Calculated properties

zinc-blende InP; BLYP; bulk modulus: 49 GPa; vs experimental value: bulk modulus = 71 GPa (from measured elastic constants)
TbPO4 [I41/amd]; PBEsol; bulk modulus: 150 GPa
pyrope garnet Mg₃Al₂Si₃O₁₂; MS2; bulk modulus: 174 GPa; vs experimental value: bulk modulus = 173 GPa (pyrope garnet, adiabatic)
KI [Fm-3m]; AM05; bulk modulus: 10 GPa; vs experimental value: bulk modulus = 11.7 GPa
B3 AlAs; r2SCAN, Reuss's bound at 300 K; bulk modulus: 74 GPa; vs experimental value: bulk modulus = 74 GPa (zincblende)
orthorhombic NiSi [Pnma]; PBE+D3; bulk modulus: 176 GPa; vs experimental value: bulk modulus = 165 GPa (powder, 300 K, synchrotron X-ray diffraction in a diamond anvil cell)
stibnite (Sb₂S₃); MS2, Reuss's bound, as under hydrostatic pressure; bulk modulus: 20 GPa; vs experimental value: bulk modulus = 26.9 GPa
B2 CoAl; r2SCAN; bulk modulus: 178 GPa; vs experimental value: bulk modulus = 162 GPa
orthorhombic lead hafnium oxide PbHfO₃ [Pbam]; r2SCANh; bulk modulus: 136 GPa; vs experimental value: bulk modulus = 142 GPa (orthorhombic perovskite)
gillespite I (BaFeSi₄O₁₀); r2SCAN+rVV10; bulk modulus: 92 GPa; vs experimental value: bulk modulus = 62 GPa (gillespite I (tetragonal), single crystal, isothermal, static compression)
hcp Tb [P63/mmc]; vdW-DF2; bulk modulus: 40 GPa; vs experimental value: bulk modulus = 39.9 GPa (α, hcp, isothermal)
dhcp La [P6₃/mmc]; optB86b-vdW; bulk modulus: 27 GPa; vs experimental value: bulk modulus = 24.3 GPa (300 K)